Calculated properties

crystal  space group  system  functional  remark  IP [eV]  measured
MgTe  P6₃mc  (101̄0) facet, 12.0 Å film  PBE0@PBE  -  6.50  -
BAlNP  R3m  (11-20) surface, 9.5 Å film  HSE06@PBE  -  5.52  -
ordered Ga₀.₂Al₀.₈P  R3m  (112̄0) facet, 5.8 Å film  PBEsol+D3  -  5.40  -
rock-salt KCl  -  (001) facet, 15.6 Å film  PBE+D3(BJ)  -  6.23  KCl (Fm-3m): ionisation energy = 8.6 eV (slow-electron absorption)
B1 BaS  -  (110) facet, 20.2 Å film  PBEsol  -  3.86  BaS (cubic, Fm-3m): ionisation energy = 4.9 eV (298 K, photoelectric threshold)
CdSnSbBi  R3m  (112̄0) facet, 4.7 Å film  PBEsol  -  4.72  -
wurtzite BP  P63mc  (10-10) surface, 16.6 Å film  HSEsol  -  5.36  -
InSc₂YN₄  I4/mmm  (100) facet, 7.0 Å film  RPBE  -  3.34  -
CdTiBrCl5  -  sheet  AM05  -  7.43  -
rutile GeO₂  -  (101) facet, 9.7 Å film  PBE  -  7.08  -
3C-GaP  -  (110) facet, 15.6 Å film  PBE  -  5.31  ionisation energy = 5.95 eV ((110) face)
R-Nb₂O₅  -  (100) facet, 13.0 Å film  PBE  -  5.82  Nb2O5 (phase not stated): ionisation energy = 7.79 eV
ordered Ga₀.₅Al₀.₅P  Pmn2₁  (100) facet, 3.8 Å film  PBEsol  -  5.91  -
LiNbO3-type TaLiO₃  -  (112̄0) facet, 5.1 Å film  WC  -  6.21  -
GeH  -  neutral germanium vacancy in a sheet, 36-atom cell  PBEsol  -  4.92  -
BN  -  2D form  PBEsol  -  5.89  -
ordered In₀.₅Al₀.₅P₀.₅Sb₀.₅  P3m1  (112̄0) facet, 6.4 Å film  PBE  -  4.92  -
InAgSe₂  P4/nmm  (100) facet, 7.9 Å film  PBE+D3(BJ)  -  4.64  -
MgO  -  thin (0001)-oriented layer, about 11 Å thick, with Zn for the outermost Mg  HSE06@PBE  -  7.20  -
ordered As₂Se₁.₅S₁.₅  -  2D form  revTPSS  doubtful  5.42  -
MoSeTe  P-3m1  sheet, 2 layers  r2SCAN  -  5.59  -
ThGeO4  I41/amd  (110) surface, 12.8 Å film  r2SCAN  -  7.33  -
tetragonal gamma-AlLiO₂  -  (001) facet, 14.1 Å film  PBEsol  -  6.36  -
orthorhombic tridymite (SiO2)  C2221  (110) surface, 4.4 Å film  LDA  -  8.70  SiO2 (amorphous): ionisation energy = 9.4 eV
AlB₃N₂P₂  Cm  2D form, 1 layer  PBEsol+D3  -  5.35  -
SnTe  R3̄m  2D form, 3 layers  rev-vdW-DF2  -  4.43  -
Ta₂O₅  Pmmn  (100) facet, 5.8 Å film  HSE06@PBE  -  7.30  -
InBNP  P3m1  (112̄0) facet, 8.4 Å film  PW91  -  4.81  -
ZnO  P4₂/mnm  (100) facet, 11.0 Å film  PBEsol  -  5.69  ZnO (P63mc): ionisation energy = 8 eV (approximate)
Mo4SSe7  Cm  sheet, 2 layers  HSE06@PBE  doubtful  5.08  -
InBP₂  R3m  (112̄0) facet, 5.5 Å film  PBE  -  4.20  -
rhombohedral Bi2Se3  R-3m  sheet, 2 layers  PBE+D3(BJ)  -  5.55  -